Computed values

RhAg<sub>4</sub> in #87 (+2.4% uniaxial strain along [001]) was studied in PBEsol, where its volume equals 16 Å³/atom.
TlInSeI<sub>6</sub> in #82 was studied in N12-SX, where its theoretical smallest direct gap equals 1.910 eV.
La<sub>2</sub>YCuO<sub>6</sub> in #10 was studied in SevenNet-0 (machine-learned potential), where its volume equals 14 Å³/atom.
L12-ordered Pt<sub>3</sub>Co was studied in HSE06, where its theoretical band gap equals 0.0 eV.
BaMgZrSe4 in P4/nbm (+2.4% biaxial strain in the (001) plane) was studied in PET-OMat-S (machine-learned potential), where its volume equals 35 Å³/atom.
CuAlTe2 in R3m was studied in HSE06, where its volume equals 28 Å³/atom.
Ca<sub>2</sub>PF in #59 (+1% biaxial strain in the (001) plane) was studied in MACE-MPA-0 (machine-learned potential), where its energy relative to the unstrained cell equals 1.263 meV/atom and its mean in-plane stress, positive in tension equals 0.929 GPa.
Within r2SCAN, K<sub>2</sub>YBiS<sub>4</sub> in #10 (+2.25% uniaxial strain along [100], other dimensions held) is found to have a theoretical band gap of 2.5 eV.
In the lab, Ti2Co (Fd-3m) shows a band gap of 0 eV (a metal, no gap). Ti<sub>2</sub>Co in #140 was studied in rVV10, where its theoretical band gap equals 0.0 eV.
Within PBEsol, Sc3Hf2AlRh6 in Immm (-3.6% biaxial strain in the (010) plane, other dimensions held) is found to have a lowest optical phonon at the zone centre (negative if imaginary) of 99.35 cm⁻¹.
Within SevenNet-0 (machine-learned potential), La2AuSi in Amm2 is found to have a bulk modulus of 65 GPa.
ZnGa<sub>2</sub>GeN<sub>4</sub> in #121 (+4.5% biaxial strain in the (001) plane) was studied in PBEsol, where its energy relative to the unstrained cell equals 31.13 meV/atom and its mean in-plane stress, positive in tension equals 9.435 GPa.
Cu<sub>2</sub>SnTe<sub>3</sub> in #44 (+2% biaxial strain in the (010) plane) was studied in HSE06, where its energy relative to the unstrained cell equals 6.690 meV/atom and its mean in-plane stress, positive in tension equals 1.800 GPa.
Within PBEsol, YAu<sub>2</sub>Tl in #225 is found to have a bulk modulus of 94 GPa.
rhombohedral Ni<sub>3</sub>C (+1% uniaxial strain along [11-20]) was studied in r2SCAN+rVV10, where its theoretical band gap equals 0.0 eV.
Pt7Ni2 in P-31m (at 5 GPa) was studied in HSE06, where its volume equals 14 Å³/atom.
Within r2SCAN, Pb<sub>2</sub>SnSTe<sub>2</sub> in #156 is found to have an electron effective mass of 0.16 m_e.
Within LAK, Co<sub>2</sub>CuSi<sub>2</sub> in #127 (remark: doubtful: it includes the strain energy of another functional's geometry) is found to have a formation energy of -0.1 eV/atom.
When unstrained ZrO2 (tetragonal, P42/nmc) is measured, the band gap is 5.8 eV. t-ZrO<sub>2</sub> (+1% biaxial strain in the (100) plane) was studied in mBJ, where its theoretical band gap equals 5.0 eV.
Within LAK, HfRu<sub>2</sub>P<sub>2</sub> in #139 is found to have a theoretical band gap of 0.0 eV.
Within r2SCAN, Ba2AlNbO6 in Fm-3m (+1% uniaxial strain along [111]) is found to have a lowest optical phonon at the zone centre (negative if imaginary) of 134.9 cm⁻¹, a mean electronic relative permittivity of 4.529, a long-wavelength refractive index (mean over directions) of 2.128 and a birefringence (extraordinary less ordinary index) of 0.004.
GdIr<sub>3</sub>Pt<sub>2</sub> in #65 was studied in HSE06, where its volume equals 17 Å³/atom.
Ca2CdO3 in Immm was studied in OFR2, where its volume equals 13 Å³/atom.
Rh<sub>3</sub>PtAl<sub>4</sub> in #47 (at 6 GPa) was studied in PBEsol (remark: without LO-TO splitting), where its highest zone-center phonon equals 351 cm-1.
Within PET-MAD-S 1.6 (machine-learned potential), Ra<sub>2</sub>Cu<sub>4</sub>AsP<sub>3</sub> in #38 is found to have a lowest optical phonon at the zone centre (negative if imaginary) of 28.14 cm⁻¹.
In experiments on unstrained ZnS (F-43m), the thermal conductivity is 27 W/(m K) (m-ZnS grade) and the thermal conductivity is 27 W/(m K) (300 K). In experiments on unstrained ZnS (zincblende, F-43m), the thermal conductivity is 26.4 W/(m K) (273 K, natural mineral). Within PBEsol, sphalerite (ZnS) (-3% biaxial strain in the (111) plane) is found to have a lowest optical phonon at the zone centre (negative if imaginary) of 296.3 cm⁻¹, a mean lattice thermal conductivity at 300 K of 43.01 W/(m K), a lattice thermal conductivity across the c axis at 300 K of 40.55 W/(m K), a lattice thermal conductivity along the c axis at 300 K of 47.93 W/(m K) and a mean lattice thermal conductivity at 300 K with a single isotope of each element of 50.29 W/(m K).
Pd<sub>2</sub>B in #140 was studied in r2SCAN+rVV10, where its density of states within about 0.4 eV of the Fermi level equals 0.363 states/eV per atom.
TiMo2Ga in P4/mmm was studied in PBEsol (remark: without LO-TO splitting), where its highest zone-center phonon equals 318 cm-1.
Within RPA@r2SCAN, CaCdPH in R-3m is found to have a formation energy of -0.6 eV/atom.
BaSc<sub>2</sub>Te<sub>4</sub> in #66 was studied in r2SCAN+SOC, where its hole mass (harmonic mean over directions) equals 1.284 m_e.
Within r2SCAN, cubic perovskite CsYbCl<sub>3</sub> is found to have a lowest optical phonon at the zone centre (negative if imaginary) of 44.25 cm⁻¹.
In experiments on unstrained CuAlO2 (delafossite, R-3m), the highest zone-centre phonon is 767 cm⁻¹ (powder, Raman spectroscopy). delafossite CuAlO<sub>2</sub> in #166 (+1% biaxial strain in the (10-10) plane) was studied in r2SCAN (remark: without LO-TO splitting), where its highest zone-center phonon equals 751 cm-1.